Calculated properties

Zn<sub>5</sub>GeF<sub>12</sub> (C2/m, #12); HSE06; V/N 12 Å³/atom
RbSr<sub>3</sub>Cu<sub>11</sub>CoO<sub>16</sub> (C2/m, #12); HSE06; maximum local moment m<sub>max</sub> 1.77 μ_B; magnetic polarization J 0.18 T
Li21Pd16H21 (I4/mmm); r²SCAN; elongation of the Wulff polyhedron 1; flatness of the equilibrium crystal habit 2.28; area fraction of the dominant facet family in the Wulff shape 54 %; surface energy weighted by Wulff facet area fractions 0.55 J/m²; formation energy of a 5-nanometer particle -0.370 eV per atom; sphericity (Wulff construction) 0.76
InGeO3 (P-31m); r²SCAN; computed band gap 1.9 eV
Zr<sub>6</sub>RuO(213) (P-1, #2); r²SCAN; E<sub>surf</sub> 1.9 J/m²
Y7In3O2 (Cmmm), (010) surface; RPBE (remark: on (010), next to In and Y); DFT-RPBE energy of side-by-side N<sub>2</sub> dissociation products -2.38 eV
PbCdTeO<sub>6</sub> (P-31c, #163); r²SCAN; V/N 13 Å³/atom
Cs<sub>2</sub>AgI<sub>3</sub>(013) (Pnma, #62), against: Si; band alignment in G0W0 (on r²SCAN's bands) (remark: about 0.3 eV less on a face of like energy); G0W0 conduction band offset at the most stable surface relative to silicon 2.69 eV
Ba<sub>2</sub>(O<sub>2</sub>)(OH)<sub>2</sub> (P2<sub>1</sub>/c, #14); r²SCAN; high-frequency dielectric constant ε<sub>∞</sub> (r2SCAN) 3.10
Nb<sub>3</sub>Rh(110) (P4/mmm, #123); r²SCAN; E<sub>surf</sub> 2.6 J/m²
Cu<sub>2</sub>WO<sub>4</sub> (Pbcn, #60); r²SCAN; V/N 13 Å³/atom [observed: Cu2WO4 (P1): volume 12.58 Å³/atom (diffraction)]
Mg8TaO3(SO4)7F (Cm); r²SCAN0; mass per unit volume 3.43 g/cc; energy above the convex hull of competing phases 62 meV/atom
Cd<sub>2</sub>Sn<sub>2</sub>TeI<sub>6</sub> (P-3m1, #164); r²SCAN+rVV10; total magnetic moment per atom 0.0 μ_B/atom
Mn<sub>3</sub>Pt<sub>4</sub>Al (I4/mmm, #139); r²SCAN; modulus of rigidity 87 GPa; Young's modulus of elasticity 226 GPa
RhPdAl<sub>2</sub>(112) (Pmma, #51); r²SCAN; E<sub>surf</sub> 1.6 J/m²
delafossite CuAlO2 (R-3m), interstitial H; the study of a defect (r²SCAN, against HSE06's band edges); ΔE<sub>f</sub> of the defect at midgap under optimal growth conditions for its formation 1.84 eV